- Sn4Al2Y3 (space group C2/m): r²SCAN bulk modulus B 60 GPa
- Al2NiV3C (space group Fd-3m): r²SCAN bulk modulus B 201 GPa
- CuIrYGe2 (space group I-4m2): r²SCAN bulk modulus B 132 GPa
- ScY12La3 (space group P4/mmm): r²SCAN bulk modulus B 37 GPa
- PbRb2O2 (space group P-1): r2SCAN+rVV10 bulk modulus B 24 GPa
- Y5Si2Sb (space group I4/mcm): r²SCAN bulk modulus B 63 GPa
- Sc7C5 (space group C2/m): r²SCAN bulk modulus B 129 GPa
- RbMg3CdSb3 (space group Pmm2): r2SCAN+rVV10 bulk modulus B 26 GPa
- SnCrAlO6 (space group P4_2nm): r2SCAN+U bulk modulus B 223 GPa
- L12 Ir3Nb: r²SCAN bulk modulus B 339 GPa
- VSnO4 (space group Cmmm): r2SCAN+U bulk modulus B 234 GPa
- MgCu2SiSe3S (space group Cm): r²SCAN bulk modulus B 70 GPa
- FeNiS4 (space group P2_1/c): r²SCAN bulk modulus B 116 GPa
- CoCeSb2 (space group P4/nmm): r²SCAN bulk modulus B 50 GPa
- thallium bismuth selenide (TlBiSe2) (space group R-3m): r2SCAN+rVV10 bulk modulus B 43 GPa; vs experiment: bulk modulus = 35.1 GPa (powder, equation of state under pressure)
- MnZrTe3 (space group P21/m): r2SCAN+rVV10 bulk modulus B 58 GPa